Ga2Se (space group P-3m1) | r²SCAN+rVV10 | volume 23.7 Å³/atom
Pt2CrO7 (space group P-3) | r²SCAN+rVV10 | magnetic moment 0.00 μB/atom
NASICON-type V2(SO4)3 | r²SCAN+U | bulk modulus 54 GPa
Cu3VO6 (space group P-1) | HSE06 | computed least direct gap 2.21 eV | density 4.55 g/cm³
ScZr5O9Se2F (space group Pmm2) | r2SCAN | magnetic moment 0.00 μB/atom
ordered AlSb0.5As0.5 (space group P-4m2) | HSE06 | computed band gap 1.33 eV
Ni4SbAs3 (space group Cmcm) | r2SCAN | formation energy -0.26 eV/atom
KIrO4 (space group I41/amd) | HSE06 | computed band gap 2.03 eV
CdSnAs2 (space group R-3m) | r²SCAN+rVV10 | formation energy -0.05 eV/atom [experiment: CdSnAs2 (I-42d): formation enthalpy = -60.7 kJ/mol]
Zn2TeSe (space group I-42d) | r²SCAN+rVV10 | bulk modulus 59 GPa
Ti3Ta3N5 (space group P63mc) | r2SCAN | formation energy -1.55 eV/atom
MnSi2B2O8 (space group P-3) | r²SCAN+U (remark: the magnetic order is undecided) | largest atomic moment 4.38 μB | magnetisation 0.00 T | lead of parallel spins over the best other order 0.0 meV per magnetic atom
AgCuFeCrO4 (space group Pmm2) | r²SCAN+U | volume 11.7 Å³/atom
KAgF4 (space group Cmcm), start: r²SCAN | derived from DFT (r²SCAN) | band gap of the r2SCAN run from which G0W0 starts 2.49 eV
Mg3FeInN4 (space group P-42m) | r2SCAN | largest atomic moment 3.32 μB | magnetisation 0.00 T | lead of parallel spins over the best other order -33 meV per magnetic atom
CuSc2O4 (space group P212121) | r2SCAN | largest atomic moment 0.63 μB | magnetisation 0.00 T | lead of parallel spins over the best other order -2 meV per magnetic atom
LN-type ZnSnO3 | r2SCAN | bulk modulus 195 GPa
Mn3FeB16 (space group P2/m) | r2SCAN (remark: the magnetic order is undecided) | size of the spin polarisation at Fermi level 3 % | lead of parallel spins over the best other order -10 meV per magnetic atom
VO2(M1) | r²SCAN+rVV10 | volume 9.7 Å³/atom [experiment: volume = 9.84 Å³/atom (diffraction)]
MgNiGe3As4 (space group P-1) | r²SCAN+rVV10 | volume 21.0 Å³/atom
Li3Cr4O8 (space group P1) | r²SCAN+U | formation energy -2.31 eV/atom
NaCoMn2S4 (2 3 0) (space group Pmn21) | r2SCAN (remark: perhaps lowered by a distortion) | surface energy 0.49 J/m2
Ba2Sr4PbBiON (space group Pmmm) | r²SCAN+rVV10 | volume 29.6 Å³/atom
W2Fe6C (space group Pmmm) | r2SCAN | largest atomic moment 2.83 μB | magnetisation 1.54 T | size of the spin polarisation at Fermi level 16 % | lead of parallel spins over the best other order 37 meV per magnetic atom